Task: estimate the PBEsol result for orthorhombic nickel palladium germanide (Ni₂Pd₄Ge₃) (Amm2, no. 38) (biaxially strained by -1% in the (001) plane).
Answer: volume 14 Å³/atom

Task: estimate the LDA result for cinnabar (HgS) (P3221) (at 1 GPa).
Answer: volume 20 Å³/atom
Measurements on HgS (P3221) at ambient pressure find a volume of 23.55 Å³/atom (diffraction).

Q: What does r²SCAN give for Ba3SrTa2O9 (P63/m) (+2.4% biaxial strain in the (0001) plane)?
A: The volume is 17 Å³/atom.
As measured, unstrained Ba3SrTa2O9 (P63/m) has a volume of 16.35 Å³/atom (diffraction).

Task: estimate the SG4 result for trigonal MgSSe₃Zn₃ (P3m1, no. 156).
Answer: volume 22 Å³/atom